crystal, space group, system, lab value, method, remark, result
ScInSb₂Te₆, "R3m, no. 160", -, -, DFT-LDA, -, density of states within about 0.2 eV of the Fermi level 0.280 states/eV per atom
BeZnS₂, "Pmn2₁, no. 31", -, -, DD-RSH-CAM, -, calculated band gap 4.5 eV
TaMoN, "P4/nmm, no. 129", -, volume 12.34 Å³/atom (diffraction), DFT-LDA, -, volume 12 Å³ per atom
SnSe, "R3̄m, no. 166", on the lattice of GeSe, -, DFT-LDA, without LO-TO splitting, top optical phonon 228 cm⁻¹
Ba2TiSnO6, Fm-3m, -, -, SevenNet-l3i5 (machine-learned potential), -, highest zone-centre vibration of the computed cell 726.8 cm⁻¹
wurtzite-derived ZnSiN₂, -, +1.8% shear strain between [001] and [100], "ZnSiN2 (Pna21): refractive index 2.18 (film, at 676.4 nm, in the basal plane, TM guided mode, assumed to be n_y)", DFT (PBEsol), -, lowest optical phonon at the zone centre (negative if imaginary) 141.1 cm⁻¹; mean electronic relative permittivity 5.202; long-wavelength refractive index (mean over directions) 2.281
HfNbRuZn, "I4/mmm, no. 139", +2.25% shear strain between [001] and [110], -, WC, -, calculated band gap 0.0 eV
RbKAuAs, "Ama2, no. 40", -, -, DFT (PBEsol), without LO-TO splitting, top optical phonon 212 cm⁻¹